Simulation summary

DFT-PBEsol gives Ta3VMo2 [P4/mmm] a volume of 16.0 Å³ per atom. DFT (r2SCAN) predicts that orthorhombic Be3CdS3Se [Pmm2] (+3% uniaxial strain along [100]) has a calculated band gap Eg of 3.01 eV. DFT-PBEsol predicts that CaCd2O3 [P-3m1] has a volume of 13.1 Å³ per atom. optB86b-vdW predicts that NaLiBe2Bi2 [P-3m1] has a volume of 21.2 Å³ per atom. WC predicts that orthorhombic Pd2NiNb3Ti6 [Cmmm] has a DOS near EF (about ±0.4 eV) of 1.060 states/eV per atom. MACE-MPA-0 (machine-learned potential) gives orthorhombic AgIrCu2 [Pmmm] a Hill-averaged shear modulus GH of 42.81 GPa, a Hill-averaged Young's modulus of 115.7 GPa, a νH of 0.351, a polycrystalline longitudinal sound velocity of 3.865 km s⁻¹, a polycrystalline transverse sound velocity of 1.849 km s⁻¹ and a Debye temperature from elastic constants of 255.9 K. DFT-PBEsol predicts that Sr2Sb2O7 weberite (-2.4% biaxial strain in the (001) plane) (remark: without LO-TO splitting) has an ω_max(Γ) of 799 cm-1. rVV10 predicts that triclinic GeSe [P-1] has a volume of 28.5 Å³ per atom. Experimentally, GeSe (Pnma) has a volume of 22.57 Å³/atom (diffraction).